Crystal  Symmetry  Case  measured  Functional  Calculated E_g (direct) [eV]
GeSiO4  Cmmm  +2% uniaxial strain along [100]  -  PW91  2.954
K2SiF6  Fm-3m  -  optical gap = 9.6 eV (powder, 7.3 K, exciton peak in synchrotron VUV luminescence excitation spectrum)  LDA  7.809
ZnSiN2  R3m  -  -  PBEsol  0.601
magnesium hydride MgH2  Imma  started as C2/m  -  WC  3.099
2H-WTe2  -  -  -  optB88-vdW  0.849
ZnTa2O6  P42/mnm  -  ZnTa2O6 (Pbcn): band gap = 4.36 eV  HSE06@PBE  4.758
hexagonal ZnS  -  +2% biaxial strain in the (0001) plane  unstrained ZnS (2H, P63mc): band gap = 3.91 eV (2 K, gap at Gamma)  GW (G0W0 from PBE)  3.045
zirconium titanium oxide ZrTi3O8  C222  -  -  HSEsol  3.680
AlN  -  sheet  -  HSE06  4.824
rubidium gallium oxide RbGaO2  Fd-3m  at 5 GPa  -  r2SCAN  3.640
rhombohedral CsGeCl3  R3m  -  -  r2SCAN  2.410
sodium molybdenum oxide Na2MoO4  Fd-3m  -  optical gap = 4.57 eV (absorption edge from [F(R)hv]^2 plot, UV-Vis diffuse reflectance)  r2SCAN  4.774
LaSc2S4I  P4/mmm  -3% uniaxial strain along [100], other dimensions held  -  PBE  0.715
hafnium zirconium oxide HfZrO4  Pmmn  +3% uniaxial strain along [010], other dimensions held  -  HSE06@PBE  6.056
rubidium selenide Rb2Se3  Cmc2_1  -  -  HSE06@PBE  1.470
GaSc4Al2N7  I4mm  -  -  MS2  0.652
molybdenum tungsten sulfide MoW3S8  R3m  -2.25% biaxial strain in the (0001) plane  Mo0.25W0.75S2 (alloy, P63/mmc): optical gap = 1.9 eV (1 layer, reflectance contrast at room temperature)  PBE+D3(BJ)  1.457
cubic SrTiO3  -  on the lattice of BaTiO3  unstrained SrTiO3 (Pm-3m): smallest direct gap = 3.74 eV (photoelectrolysis quantum efficiency)  GW (G0W0 from PBEsol)  3.458
InGa5P3As3  Pm  -  -  GW (G0W0 from PBE)  1.401
SrPbPBr  Pmm2  -  -  WC  1.109
PbGeS2  Pmc2_1  -1.5% uniaxial strain along [100]  -  LDA  1.184
sodium niobium nitride NaNbN2  R-3m  +3% biaxial strain in the (0001) plane, other dimensions held  -  PBEsol  1.203
NaTaO2S  P4/mmm  -  -  PBE  1.472
tungsten molybdenum sulfide WMoS4  -  two-dimensional structure, +1.5% uniaxial strain in its plane, at right angles to a shortest lattice vector  -  PBEsol  1.759
InGa2BN4  Cm  -  -  GW (G0W0 from PBE)  2.115
gallium aluminum arsenide GaAl3As4  Amm2  +3% uniaxial strain along [100], other dimensions held  unstrained Ga0.25Al0.75As (alloy, F-43m): smallest direct gap = 2.42 eV (300 K, Schottky barrier photoresponse)  HSE06@PBE  1.581
rock-salt BaSe  Fm-3m  -  smallest direct gap = 3.66 eV (NaCl type, single crystal, 2 K, direct gap at X point)  PBEsol+SOC  1.968
ZrSnS3Se  P3m1  -  -  GW (G0W0 from LDA)  1.788
potassium lithium bismuth oxide KLiBi2O6  R32  -  -  HSE06@PBE  0.901
CuAu-ordered Ga2PAs  -  -  GaP0.5As0.5 (alloy, F-43m): smallest direct gap = 2.04 eV (polycrystal, 1e+17 carriers per cm³, 300 K, electroreflectance)  rSCAN  1.606
indium aluminum nitride InAl5N6  R3  on the lattice of GaAl5N6  -  PBEsol  3.182
YInH6O6  P-6  -  -  HSE06  4.777